DFT results

Formula & Space group & Method & Mean atomic volume [Å^3/atom] & experimental value \\
\hline
Cs2NbOCl5 & I4mm & r2SCANh & 30 & - \\
RbAlSiO4 & P6_3 & r2SCAN & 15 & - \\
K4H2S & R-3m & r2SCAN+rVV10 & 28 & - \\
SrBiCuS3 & Cmcm & r2SCAN+rVV10 & 22 & - \\
AcCu3Tc4O12 & Im-3 & r2SCAN & 11 & - \\
AsI3 & C2/c & r2SCAN+D4 & 40 & AsI3 (R-3): volume 40.19 Å³/atom (diffraction) \\
Ra2BiPaO6 & C2/m & r2SCAN & 18 & - \\
CrVF5 & C2/c & r2SCAN & 13 & - \\
Ca5B2N4(N3)3 & R-3m & PBE & 16 & - \\
Lu5Pt2In4 & Pbam & r2SCAN & 23 & - \\
CoNi2ZnGe & R3m & r2SCAN & 12 & - \\
AgO & Pm-3n & r2SCAN & 13 & AgO (C2/c): volume 13.33 Å³/atom (diffraction) \\
SrRuGeF & P4/nmm & r2SCAN & 19 & - \\
Ti2VSi4Sb2 & Cmcm & PBE & 16 & - \\
CsCrBr3 & C2/c & r2SCAN+U & 33 & CsCrBr3 (P63mc): volume 32.44 Å³/atom (diffraction) \\
AlCr3S6 & Imm2 & r2SCAN & 19 & - \\
SrCl3 & R-3m & PBE & 25 & - \\
HfTaOs6B & P4/mmm & r2SCAN & 14 & - \\
La2CdO4 & C2/m & r2SCAN & 18 & - \\
MnFe2Ir2Pt & P4/mmm & PBE & 14 & - \\
Ca2Zn3Ga & P6_3/mmc & LDA & 18 & - \\
ordered CaTe0.2Se0.8 & I4/mmm & vdW-DF-cx & 27 & - \\
TbWB4 & Cmmm & PBE & 11 & - \\
Tb2Ir3Cu & R-3m & r2SCAN & 17 & - \\